Simulation summary

r2SCAN predicts that La2Co4Al (space group #187) has a volume of 17.9 Å³ per atom.
r2SCAN+U+rVV10 gives Mn7OF18 (space group #2) a volume of 19.6 Å³ per atom.
r2SCAN predicts that BiAlO3 (space group P-1) has a volume of 15.0 Å³ per atom.
r2SCAN predicts that MgSiO3 (space group #2) has a volume of 10.0 Å³ per atom. When MgSiO3 (Pbca) is measured, the volume is 10.40 Å³/atom (diffraction).
r2SCAN+rVV10 gives LaAgMgSe3 (space group #59) a volume of 26.3 Å³ per atom.
r2SCAN+rVV10 predicts that NiFeAl2S5 (space group #8) has a volume of 17.0 Å³ per atom.
r2SCAN+rVV10 gives Zn3HfPN5 (space group #4) a volume of 11.4 Å³ per atom.
r2SCAN predicts that K2NiF4-type Ba2SnO4 has a volume of 16.4 Å³ per atom. In experiments on it, the volume is 16.17 Å³/atom (diffraction).
r2SCAN gives LaMn2Au4 (space group #139) a volume of 19.4 Å³ per atom.
r2SCAN+U predicts that La2FeRhO6 (space group #14) has a volume of 12.3 Å³ per atom.
r2SCAN gives Sc3GaO4 (space group R3) a volume of 12.8 Å³ per atom.
r2SCAN predicts that AlNbO3 (space group #148) has a volume of 11.5 Å³ per atom.
r2SCAN+rVV10 gives Al3Si4Sb3 (space group #1) a volume of 25.7 Å³ per atom.
r2SCAN+U gives Zn11Fe2O14 (space group #10) a volume of 11.6 Å³ per atom.
r2SCAN+rVV10 predicts that TlFeTe2 (space group #12) has a volume of 30.7 Å³ per atom.
r2SCAN+rVV10 predicts that In2SiTe5 (space group #2) (no spin) has a volume of 39.6 Å³ per atom.